formula  space group  case  theory  formation energy [eV/atom]  measured
GaW3  P4/nmm  -  r2SCAN  0.07  -
face-centered cubic Rh  -  -  r2SCAN  0.00  -
BeZnSe2  Pmn2_1  -  r2SCAN+rVV10  -0.85  -
SrZr5SbN3  I-4m2  -  r2SCAN  -1.43  -
SiBCP  R3m  -  r2SCAN+rVV10  -0.29  -
RhLuO3  Pca2_1  -  r2SCAN  -2.27  RhLuO3 (Pnma): formation enthalpy -1180 kJ/mol (at 298 K, by a solid-electrolyte electrochemical cell)
CdBiO2Br  P4mm  -  r2SCAN+D4  -1.28  -
Pt3CuO4  Pmmm  -  r2SCAN  -0.52  -
VTa3P4  Pmm2  -  r2SCAN  -0.97  -
V8C7  P4_332  -  r2SCAN  -0.65  -
AlAu4S4  I-42m  -  r2SCAN  -0.35  -
Rh2AcGe2  I4/mmm  spin-unpolarized  r2SCAN  -0.91  -